First-principles data

[CAM-B3LYP] chalcopyrite CuAlSe₂: volume per atom = 22.2 A^3/atom [measured: volume = 21.54 Å³/atom (diffraction)]
[r²SCAN+SOC] BaGa₄ [I4/mmm]: volume per atom = 22.4 A^3/atom [measured: volume = 22.48 Å³/atom (diffraction)]
[SevenNet-0 (machine-learned potential)] Fe₁₄CoNi [I4/mmm]: volume per atom = 11.5 A^3/atom
[PET-OMAD-S (machine-learned potential)] Au₆AgIn₂ [P4₂/mnm]: volume per atom = 17.7 A^3/atom
[DFT (r2SCAN)] CoBiS₂ [C2/m]: volume per atom = 19.8 A^3/atom
[EAM (force field)] ZrTaCoNi₃ [R3m]: volume per atom = 13.1 A^3/atom
[PET-OMat-S (machine-learned potential)] TiMn2Al [Fm-3m]: volume per atom = 13.1 A^3/atom
[DFT (r2SCAN)] NiAg₃Al [Cm]: volume per atom = 15.5 A^3/atom
[PET-OMat-S (machine-learned potential)] TiWRu3Co2Ni [I212121]: volume per atom = 13.0 A^3/atom
[SevenNet-0 (machine-learned potential)] CaCuBi [Pnma]: volume per atom = 24.4 A^3/atom
[N12] Ca₃Cu₇MgZn [R3m]: volume per atom = 17.0 A^3/atom
[GFN1-xTB (tight binding)] AlGa₂PAs₂ [C2/m]: volume per atom = 18.3 A^3/atom
[MACE-MPA-0 (machine-learned potential)] VPt₈ [I4/mmm]: volume per atom = 15.3 A^3/atom
[r²SCAN+D3(BJ)] Zr₅In [Cmmm]: volume per atom = 22.4 A^3/atom
[DFT (r2SCAN)] Sr3SiO [Pnma]: volume per atom = 25.7 A^3/atom [measured: volume = 25.54 Å³/atom (diffraction)]
[vdW-DF3-opt1] Y₂CSe [R3̄m]: volume per atom = 19.6 A^3/atom
[hybrid DFT (HSE06)] Ti₂V₂Cu [Fmmm]: volume per atom = 14.4 A^3/atom
[DFT-PBEsol] Hf₂ZrPt₃Al₃ [Amm2]: volume per atom = 17.2 A^3/atom
[DFT (r2SCAN)] Co₄Ni₃Pt₃ [Cmmm]: volume per atom = 12.2 A^3/atom
[hybrid DFT (HSE06)] Mo₃IrPtAl₃ [P3]: volume per atom = 15.0 A^3/atom
[SevenNet-l3i5 (machine-learned potential)] Ta₄NbC₅ [I4/m]: volume per atom = 11.3 A^3/atom
[PET-MAD-S 1.6 (machine-learned potential)] Ta₇V₆ [R3̄m]: volume per atom = 16.0 A^3/atom
[DFT (r2SCAN)] NbNi₄Ag [F4̄3m]: volume per atom = 12.4 A^3/atom
[SevenNet-l3i5 (machine-learned potential)] Sc4BiTe3 [Cmmm]: volume per atom = 25.8 A^3/atom
[DFT-PBEsol] Mg₂ZnHgSi₄As₈ [Pm]: volume per atom = 23.3 A^3/atom
[SOGGA11] RbNa₂Au₃Bi₂ [R3̄m]: volume per atom = 29.5 A^3/atom
[AM05] Ca6SnSiO2 [P4/mmm]: volume per atom = 21.2 A^3/atom
[HSEsol] TiNiAl₅ [Cm]: volume per atom = 15.0 A^3/atom
[SevenNet-0+D3(BJ) (machine-learned potential)] Bi₂Sb₄SeTe₈ [C2/m]: volume per atom = 31.5 A^3/atom
[DFT-PBEsol] HAlTeO₅ [C2/c]: volume per atom = 11.6 A^3/atom
[PET-OMAD-S+D3(BJ) (machine-learned potential)] Sc₂Se₃ [P3̄m1]: volume per atom = 22.1 A^3/atom
[DFT-PBEsol] HfTiNi2Si2 [R3m]: volume per atom = 14.8 A^3/atom